When a Fe(111) slab [Fm-3m] (5.9 Å thick) is calculated with GGA-PBEsol, the work function is 5.3 eV. Measurements on Fe (Im-3m) find a work function of 4.81 eV ((111) face).
When a TiSi2-type TiGe2(010) slab (8.5 Å thick) is calculated with GGA-PBEsol, the work function is 4.5 eV.
We ran GGA-PBEsol on a HfZrCN(11-20) slab [R3m] (4.9 Å thick) and found that its work function is 3.5 eV.
When a Si3CGe2(11-20) slab [P3m1] (7.3 Å thick) is calculated with GGA-PBE, the work function is 4.5 eV.